Computed values

DFT (PBEsol) predicts that rock salt barium monoxide (space group Fm-3m) (remark: without LO-TO splitting) has a maximum zone-center phonon frequency (no LO-TO splitting) of 77 cm-1. As measured, it has a highest zone-centre phonon of 146 cm⁻¹ (infrared TO mode).
r²SCAN+rVV10 gives 4H-lead(II) iodide (space group P6₃mc) (remark: without LO-TO splitting) a maximum zone-center phonon frequency (no LO-TO splitting) of 127 cm-1. As measured, PbI2 (P-3m1) has a highest zone-centre phonon of 93.97 cm⁻¹ (film, Raman spectroscopy).
HSE06 hybrid DFT predicts that alpha-BiB3O6 (space group C2) (remark: without LO-TO splitting) has a maximum zone-center phonon frequency (no LO-TO splitting) of 1500 cm-1. When it is measured, the highest zone-centre phonon is 1484 cm⁻¹ (single crystal, 300 K, polarized infrared reflectivity).
r2SCAN meta-GGA predicts that NaLi₂Sb (space group R3m) (remark: without LO-TO splitting) has a maximum zone-center phonon frequency (no LO-TO splitting) of 368 cm-1.
r²SCAN+rVV10 gives NaBBr₄ (space group I4₁/a) (remark: without LO-TO splitting) a maximum zone-center phonon frequency (no LO-TO splitting) of 608 cm-1.
r2SCAN meta-GGA gives NaLi₃(SO₄)₂ (space group P-3) (remark: without LO-TO splitting) a maximum zone-center phonon frequency (no LO-TO splitting) of 1204 cm-1.
DFT-LDA predicts that Li₃BN₂ (lithium nitridoborate) (space group C2/m) (remark: without LO-TO splitting) has a maximum zone-center phonon frequency (no LO-TO splitting) of 1733 cm-1.
r²SCAN+rVV10 gives BeThO3 (space group P21/m) (remark: without LO-TO splitting) a maximum zone-center phonon frequency (no LO-TO splitting) of 1017 cm-1.
r2SCAN meta-GGA gives InZrTaN₄ (space group Ima2) (remark: without LO-TO splitting) a maximum zone-center phonon frequency (no LO-TO splitting) of 777 cm-1.
r2SCAN meta-GGA gives NdAgTi2O6 (space group R32) (remark: without LO-TO splitting) a maximum zone-center phonon frequency (no LO-TO splitting) of 815 cm-1.
r²SCAN+rVV10 predicts that CsSbB₆O₁₂ (space group R3) (remark: without LO-TO splitting) has a maximum zone-center phonon frequency (no LO-TO splitting) of 1518 cm-1.
r²SCAN+rVV10 predicts that Tl₂TeBr₆ (space group Fm-3m) (remark: without LO-TO splitting) has a maximum zone-center phonon frequency (no LO-TO splitting) of 197 cm-1.